ThRh2Si2 [I4/mmm]; r²SCAN; ρ 9.62 g/cm3; E_hull (compound itself excluded from the hull) -65 meV/atom; E_coh per atom 6.37 eV atom⁻¹; electronic density of states at the Fermi level N(EF) 0.54 per eV per atom
ZnO grown in a hydrogen ambient (10^−1 bar, 800 °C, anion share 0) with Li at a doping level of 10^18.6 cm⁻³ and given a post-growth anneal at 750 °C; VASP (PBEsol with hybrid band edges) (remark: hydrogen from H2 or its compound with the anion, whichever gives it the lower chemical potential); Fermi energy at 300 K 3.01 eV; acceptor level above the valence band maximum 0.400 eV
β-strontium imide; r2SCAN+rVV10; ρ 4.11 g/cm3; E_coh per atom 3.87 eV atom⁻¹
monoclinic PdRb2F4 [C2/m, #12]; r2SCAN+rVV10; atomic volume 18.9 Å³/atom
hexagonal BiAuBa(11-22) surface [P-6m2, #187]; r2SCAN+rVV10; electron work function 3.46 eV
Sr6Ni4Ga2O17 [P-1]; r2SCAN+U; ρ 5.54 g/cm3; E_hull (compound itself excluded from the hull) 40 meV/atom
trigonal PbCaTeO6 [P312, #149]; r2SCAN+rVV10; ρ 6.28 g/cm3; E_hull (compound itself excluded from the hull) 7 meV/atom; E_coh per atom 4.46 eV atom⁻¹
orthorhombic strontium pyrotantalate (Sr2Ta2O7) [Imma, #74]; r²SCAN; atomic volume 13.8 Å³/atom; vs expt.: Sr2Ta2O7 (Cmc21): volume 13.84 Å³/atom (diffraction)
rock-salt vanadium monohydride(1 1 0) surface [Fm-3m, #225]; r²SCAN; E_surf 2.18 J m-2
monoclinic InLu3Se6(1 0 -1) surface [C2/m, #12]; r2SCAN+rVV10; E_surf 0.55 J m-2
monoclinic Al3Tc3Ge2Si [C2, #5]; r²SCAN; net spin moment 0.00 μB per atom
Si: silicon with 3 Si added, structure d1f4e7; our DFT code (PBEsol); energy change from the start 0.35 eV
ThCr2Si2-type Ir2LuSi2; r²SCAN; E_f -1.12 eV atom⁻¹
defect chalcopyrite cadmium gallium selenide, interstitial Ag (Ag_i); r2SCAN+rVV10; Ag–host binding energy for a single guest atom -1.47 eV; volume occupied by a single inserted Ag atom 31.5 Å^3; M_tot(host cell + one Ag atom) − M_tot(host cell) 0.00 μB
orthorhombic Ag2Ca(0 1 1) surface [Imma, #74]; r²SCAN; electron work function 3.01 eV
PdAs2 [Pa-3], (100) surface; RPBE; RPBE-calculated hydrogen adsorption energy ΔE_H* 0.02 eV; DFT-RPBE CO adsorption energy -0.23 eV; relative adsorption energy Ead(H) − Ead(CO) at the RPBE level 0.24 eV